## molybdenum(III) chloride (MoCl3) (Pmmn)
r2SCAN+rVV10 results
cell volume per atom: 24.4 Å3/atom
experimental value: MoCl3 (C2/c): volume 22.32 Å³/atom (diffraction)

## Cs3SbO3 (P2_13)
HSEsol results
theoretical smallest valence-to-conduction band separation at the same k-point: 4.20 eV
theoretical electronic band gap E_g with SOC included: 4.15 eV
calculated density: 5.03 g/cc
energy relative to competing phases: -94 meV atom⁻¹

## Mn2TiO4 (I-42d)
r2SCAN+U results
enthalpy of formation: -2.53 eV atom⁻¹
experimental value: Mn2TiO4 (tetragonal, P4122): formation enthalpy -1750 kJ/mol (298 K)

## intermetallic YbAuBi (F-43m), no spin
r²SCAN results
calculated density: 11.84 g/cc
E_coh: 3.38 eV atom⁻¹
density of states at the Fermi energy: 0.21 per eV per atom

## BaPdO3 (P63/mmc)
PBE results
cell volume per atom: 15.3 Å3/atom

## Li4BiSe2I3 (P3m1)
r2SCAN+D4 results
cell volume per atom: 25.6 Å3/atom

## hafnium cobalt germanide (HfCoGe) (Pnma)
r²SCAN results
max. atomic moment: 1.01 Bohr magnetons
magnetisation μ_0M: 0.24 T
absolute DOS spin polarization at E_F: 18 %
energetic preference for ferromagnetism over the lowest-lying alternative ordering: 9 meV per magnetic atom

## aluminium metaphosphate (AlP3O9) (Pnma)
r2SCAN+rVV10 results
enthalpy of formation: -2.56 eV atom⁻¹